According to PBEsol, Ga2InPAs2 (P3m1) has a volume of 24 Å³/atom.
At the PET-OMat-S (machine-learned potential) level, BGa$_{2}$Mn$_{2}$Y$_{2}$ (C2/m) shows a volume of 17 Å³/atom.
At the r2SCANh+SOC level, InAl4Sb2As3 (I-4m2) shows a volume of 26 Å³/atom.
According to r2SCAN, Y8Te3 (R-3m) (at 8 GPa) has a volume of 28 Å³/atom.
As measured, C22H24S2 (P-1) has a volume of 9.79 Å³/atom (300 K, diffraction). According to r2SCAN+rVV10, C22H24S2 (P-1) has a volume of 9 Å³/atom.
According to r2SCAN, Ge$_{2}$RuZr$_{2}$ (P4/mbm) has a volume of 17 Å³/atom.
At the PBEsol level, Co$_{4}$Ge$_{4}$Hf$_{3}$ (Immm) shows a volume of 14 Å³/atom.
As measured, CuGaS2 (I-42d) has a volume of 18.72 Å³/atom (diffraction). According to PBEsol, chalcopyrite CuGaS2 (I-42d) has a volume of 19 Å³/atom.
At the PET-OMat-S (machine-learned potential) level, CoGe$_{2}$Ni$_{3}$ (P4mm) (under biaxial strain of +2.4% in the (001) plane) shows a volume of 13 Å³/atom.
According to r2SCAN, Al$_{2}$CO (aluminium monoxycarbide) (R-3m) has a volume of 10 Å³/atom.
According to LDA, Ga$_{2}$MgO$_{6}$Sn (P-3m1) (remark: doubtful: it relaxed to a cell whose proportions differ from the given one's by over 8%) has a volume of 11 Å³/atom.
At the r2SCAN+rVV10 level, OsCl$_{4}$ (osmium(IV) chloride) (Cmmm) shows a volume of 23 Å³/atom.
At the PBEsol level, Li2Ba2AsBi (Pmma) shows a volume of 29 Å³/atom.
According to PBEsol, CdMgSe$_{3}$Zn (P6$_{3}$mc) (at 1.5 GPa) has a volume of 25 Å³/atom.
At the SevenNet-l3i5 (machine-learned potential) level, Co$_{2}$NiSn (P4/mmm) shows a volume of 13 Å³/atom.
At the PBEsol level, Ag$_{2}$CoNi (P-6m2) shows a volume of 14 Å³/atom.